Simulation summary

At the HSE level, the (001) face of TaRhP (Pnma) (thickness t = 7.1 Å) shows a density of states within about 0.2 eV of the Fermi level of 0.415 states/eV per atom.
At the GGA-PBEsol level, the (11-20) surface of Cr2RhN (R3m) (5.4 Å film) (remark: doubtful) shows a density of states within about 0.2 eV of the Fermi level of 1.224 states/eV per atom.
According to PET-OMat-S (machine-learned potential), Mn₂Ni₄Zn₃ (C2/m) has a volume of 12.2 Å³ per atom.
According to r²SCAN, Mo substituting for Ga in wurtzite GaN (P63mc) (1 in 18) (remark: doubtful: the moment doesn't fit the electron count, so bands are partly filled on this k-mesh) has a net spin moment of the cell of 1.518 μB and a largest spin moment on one atom of 0.908 μB.
At the MACE-MPA-0 (machine-learned potential) level, Y₃AsP₂O₁₂ (C222) (remark: doubtful: the cell and its end members may not have kept one structure) shows an energy of mixing from YPO4 and YAsO4 in the P6222 structure of 1.798 meV/atom.
According to r2SCAN+SOC, the (10-10) face of AuIn (P6₃/mmc) (thickness t = 14.9 Å) (remark: doubtful: it includes the strain energy of another functional's geometry) has a surface energy of 0.67 J/m².
According to r²SCAN, a neutral missing Mg atom (V_Mg) (next to 2 Ag, 8 Ca and 4 Mg) in Ca₃Mg₂Ag (C2/m) (36-atom simulation cell) has a density of states within about 0.4 eV of the Fermi level of 0.762 states/eV per atom.
At the PET-OMAD-S (machine-learned potential) level, SnGeSe₄ (P-42c) shows an energy of formation of -0.24 eV per atom.
At the GGA-PBEsol level, MgAlGaO₄ (Imma) shows an elastic Debye temperature of 691.7 K.
According to HSE12, the (100) face of Y₅SiSe₅ (C2/m) (thickness t = 12.1 Å) has a calculated band gap of 0.00 eV.
According to r²SCAN, a slab cut parallel to the (110) plane of NaBa₂RuO₆ (thickness ~12 Å, C replacing the outermost O atoms) has a calculated band gap of 0.00 eV.
At the vdW-DF3-opt2 level, a W atom occupying a Cr lattice site (W_Cr) (6-fold site) in η-carbide Nb₃Cr₃C (1-in-12 replacement) (remark: doubtful: the average over energy may be far from the value at the Fermi level itself, and can even change the other way) shows a density of states within about 0.4 eV of the Fermi level of 0.817 states/eV per atom.
According to r²SCAN, the (110) face of VMnRuCo (F-43m) (thickness t = 8.2 Å) (remark: doubtful) has a density of states within about 0.2 eV of the Fermi level of 0.670 states/eV per atom, a spin polarisation near the Fermi level of -22.41 % and a largest spin moment on one atom of 3.988 μB.
According to HSE, the (100) face of Ba₂CdAsBi (Cmc2₁) (thickness t = 9.4 Å) has an ionization potential of 3.52 eV.
According to r2SCAN+SOC, Rh₃Al₄ (R-3m) has a density of states within about 0.4 eV of the Fermi level of 0.404 states/eV per atom.
According to HSE, the (0001) surface of BaPb3 (R-3m) (14.3 Å film) has a calculated band gap of 0.00 eV. In experiments on bulk BaPb3 (R-3m), the band gap is 0 eV (a metal, no gap).